{"compound": "trigonal PbZnMnF6", "space_group": "P-31c", "method": "r²SCAN+U", "atomic volume [Å³ per atom]": 15.0}
{"compound": "rhombohedral Rh2Zn5", "space_group": "R-3m", "method": "r2SCAN", "atomic volume [Å³ per atom]": 13.7}
{"compound": "monoclinic ScSeO4", "space_group": "Pc", "method": "r2SCAN", "atomic volume [Å³ per atom]": 14.1}
{"compound": "C8H4N2S2", "space_group": "P21/c", "lab value": "volume = 11.69 Å³/atom (153 K, diffraction)", "method": "r²SCAN+rVV10", "atomic volume [Å³ per atom]": 11.4}
{"compound": "tetragonal HfZrZn2", "space_group": "P4/mmm", "method": "r2SCAN", "atomic volume [Å³ per atom]": 18.0}
{"compound": "orthorhombic CsLiY2Te4", "space_group": "Cmcm", "method": "r²SCAN+rVV10", "atomic volume [Å³ per atom]": 33.8}
{"compound": "Y12Ge5S28", "space_group": "P1", "method": "r2SCAN", "atomic volume [Å³ per atom]": 21.6}
{"compound": "TlScSnCl6", "space_group": "P312", "method": "r²SCAN+rVV10", "atomic volume [Å³ per atom]": 30.5}
{"compound": "hexagonal K6MnTe4", "space_group": "P63mc", "lab value": "volume = 39.30 Å³/atom (diffraction)", "method": "r²SCAN+rVV10", "atomic volume [Å³ per atom]": 38.8}
{"compound": "monoclinic Rb3SnBiSb2", "space_group": "Cm", "method": "r²SCAN+rVV10", "atomic volume [Å³ per atom]": 41.2}
{"compound": "cubic Ba2TaNbO6", "space_group": "Fm-3m", "method": "r2SCAN", "atomic volume [Å³ per atom]": 13.8}
{"compound": "C34H26F2N10O4Pd", "space_group": "P-1", "method": "r²SCAN+rVV10", "atomic volume [Å³ per atom]": 10.0}